{"formula": "V3SiO6", "sg": "No. 2", "xc": "r²SCAN+U", "net magnetization [μ_B/atom]": 0.00}
{"formula": "Rb2Sr4PbBi2", "sg": "No. 139", "xc": "r²SCAN", "V/N [A^3/atom]": 46.6}
{"formula": "BaB2C2", "sg": "No. 140", "case": "spin-unpolarized", "xc": "r²SCAN", "V/N [A^3/atom]": 13.3}
{"formula": "TmGaO3", "sg": "P63/mmc", "xc": "r²SCAN", "remark": "4f levels left out", "calculated band gap E_g [eV]": 3.25}
{"formula": "rutile WO2", "sg": "No. 136", "xc": "r²SCAN", "ΔE_f [eV atom⁻¹]": -2.01, "measured": "WO2 (P21/c): formation enthalpy = -590.1 kJ/mol"}
{"formula": "CrTiO2(OH)3", "sg": "No. 8", "xc": "r²SCAN+rVV10", "max. atomic moment [μB]": 2.34, "spontaneous magnetization [T]": 0.00, "E(lowest non-FM order) − E(FM) [meV per magnetic atom]": -17}
{"formula": "Ca6Bi2O9", "sg": "No. 3", "xc": "r²SCAN", "ΔE_f [eV atom⁻¹]": -2.60}
{"formula": "TlLuTa2O8", "sg": "No. 5", "xc": "r²SCAN", "net magnetization [μ_B/atom]": 0.00}
{"formula": "NiHg", "sg": "No. 221", "xc": "GGA-PBEsol", "net magnetization [μ_B/atom]": 0.00}
{"formula": "NaAgI2", "sg": "No. 129", "xc": "r²SCAN", "ΔE_f [eV atom⁻¹]": -0.86}
{"formula": "CaNi2Si3", "sg": "P4mm", "xc": "r²SCAN", "net magnetization [μ_B/atom]": 0.00}
{"formula": "CaNi5Sn2", "sg": "No. 140", "xc": "r²SCAN+rVV10", "V/N [A^3/atom]": 16.4}
{"formula": "BaRh2Sn2", "sg": "No. 129", "case": "spin-unpolarized", "xc": "r²SCAN", "ΔE_f [eV atom⁻¹]": -0.64}
{"formula": "MnCoIrGe", "sg": "No. 216", "xc": "r²SCAN", "max. atomic moment [μB]": 3.48, "spontaneous magnetization [T]": 1.12, "magnitude of the spin polarisation of the Fermi-level density of states [%]": 83, "E(lowest non-FM order) − E(FM) [meV per magnetic atom]": 113}
{"formula": "Cd2UO5", "sg": "No. 15", "xc": "r²SCAN", "calculated density [g/cm³]": 7.70, "E_compound − E_competing phases [meV atom⁻¹]": 22, "cohesive energy (E_coh) [eV atom⁻¹]": 5.01}
{"formula": "ScMnH8", "sg": "No. 82", "case": "spin-unpolarized", "xc": "r²SCAN", "calculated density [g/cm³]": 2.54, "cohesive energy (E_coh) [eV atom⁻¹]": 2.74}
{"formula": "Ho3Pt2Si3", "sg": "No. 63", "xc": "GGA-PBE", "ΔE_f [eV atom⁻¹]": -1.11}
{"formula": "BaTe", "sg": "Pm-3m", "xc": "GGA-PBE", "ΔE_f [eV atom⁻¹]": -1.66, "measured": "BaTe (Fm-3m): formation enthalpy = -269.6 kJ/mol"}
{"formula": "ScRu4Si3", "sg": "Im-3m", "xc": "r²SCAN", "ΔE_f [eV atom⁻¹]": -0.74}
{"formula": "In(OH)3", "sg": "No. 9", "xc": "GGA-PBEsol", "ΔE_f [eV atom⁻¹]": -1.30, "measured": "In(OH)3 (Im-3): formation enthalpy = -895 kJ/mol (298 K)"}
{"formula": "VMo3Ni2B4", "sg": "No. 25", "xc": "r²SCAN", "net magnetization [μ_B/atom]": 0.00}
{"formula": "NbOI3", "sg": "No. 5", "xc": "r²SCAN+D4", "net magnetization [μ_B/atom]": 0.00}
{"formula": "Tl2CuSbSe3", "sg": "No. 198", "xc": "r²SCAN+rVV10", "calculated lowest direct bandgap [eV]": 0.87}
{"formula": "Li2FeF4", "sg": "No. 55", "xc": "r²SCAN+U", "calculated density [g/cm³]": 3.23, "E_compound − E_competing phases [meV atom⁻¹]": 31}
{"formula": "Sc3GaGe", "sg": "No. 65", "xc": "r²SCAN", "ΔE_f [eV atom⁻¹]": -0.72}
{"formula": "Fe5O4(PO4)2", "sg": "No. 2", "xc": "r²SCAN+U", "V/N [A^3/atom]": 10.9}
{"formula": "NaEuMo2O8", "sg": "No. 164", "xc": "the Hubbard-I limit (on PBEsol, with multiplets scaled to measurement)", "energy to transfer an electron from the filled bands into the 4f shell [eV]": 3.6, "valency of the lanthanide ion within Hubbard-I": 3}
{"formula": "AgAlS2", "sg": "No. 166", "xc": "HSEsol", "ΔE_f [eV atom⁻¹]": -0.82}
{"formula": "Mn3SiN4", "sg": "No. 4", "xc": "r²SCAN", "V/N [A^3/atom]": 10.5}
{"formula": "BaAgF4", "sg": "No. 140", "xc": "r²SCAN+rVV10", "calculated density [g/cm³]": 5.13, "E_compound − E_competing phases [meV atom⁻¹]": 1, "cohesive energy (E_coh) [eV atom⁻¹]": 4.27}
{"formula": "Li4Fe3O8", "sg": "No. 212", "xc": "r²SCAN+U", "V/N [A^3/atom]": 9.3}
{"formula": "CaBiO2Br", "sg": "No. 107", "xc": "HSE", "calculated lowest direct bandgap [eV]": 3.45}